Computed values

In the lab, RbF (Fm-3m) shows a formation enthalpy of -549 kJ/mol (298 K). With RPA, we obtain for rock-salt RbF (Fm-3m) (on the r2SCAN structure) a formation energy from the elements of -2.9 eV per atom.
Calculations on filled skutterudite CeRu₄P₁₂ with AM05 yield a formation energy from the elements of -0.8 eV per atom.
Experimentally, NbSn0.3333 (alloy, Pm-3n) has a formation enthalpy of -21.59 kJ/mol (298 K, Knudsen effusion mass spectrometry at high temperature). With B3LYP, we obtain for cubic niobium stannide a formation energy from the elements of -0.1 eV per atom.
Measurements on BaS (Fm-3m) find a formation enthalpy of -460 kJ/mol (298 K, tabulated standard enthalpy). Calculations on rock-salt BaS (Fm-3m) with BLYP yield a formation energy from the elements of -2.2 eV per atom.
When UAs2 (P4/nmm) is measured, the formation enthalpy is -251 kJ/mol, or -0.8671 eV/atom (298 K). With r²SCAN+D4, we obtain for UAs2 (P4/nmm) a formation energy from the elements of -0.9 eV per atom.
With DFT (LDA), we obtain for L21 Pd₂ZrAl a formation energy from the elements of -0.8 eV per atom.
Calculations on double perovskite lanthanum magnesium titanate with r²SCANh yield a formation energy from the elements of -3.6 eV per atom.
With vdW-DF-cx, we obtain for Cs₂NaBiCl₆ (caesium sodium bismuth chloride) (Fm3̄m, cubic) a formation energy from the elements of -1.8 eV per atom.